Simulation summary

AM05 run on InGaP2 (space group R-3m) finished: near-Fermi-level density of states (DOS, window half-width ≈ 0.2 eV) = 0.531 states/eV per atom, mean Fermi velocity ⟨vF⟩ = 7.045 10⁵ m/s
DFT-PBEsol run on InAlN2 (space group R3m, No. 160), (0001) in-plane biaxial strain of +3%, no out-of-plane cell relaxation finished: me* = 0.11 m_0
optB88-vdW run on B2 LuMg finished: cell volume per atom = 25.0 A^3/atom [measured: volume = 25.89 Å³/atom (diffraction)]
optB88-vdW run on HfSiC2 (space group R3m, No. 160) (remark: doubtful: the cell is unstable against strain in DFT) finished: bulk modulus B0 = 169 GPa
DFT-PBE run on ZnTe (zinc telluride), (001) in-plane biaxial strain of +1.6%, no out-of-plane cell relaxation finished: theoretical direct band gap = 1.149 eV [measured: unstrained ZnTe (F-43m): band gap = 2.39 eV (2 K)]
DFT-PBEsol run on Cu3Ir (space group Pm-3m, No. 221) finished: cell volume per atom = 12.1 A^3/atom
TPSS run on InAl2AsSb2 (space group I-4m2, No. 119) finished: theoretical band gap Eg = 0.54 eV
GW (G₀W₀@PBE) run on TiSiC2 (space group P-4m2, No. 115) finished: theoretical direct band gap = 1.184 eV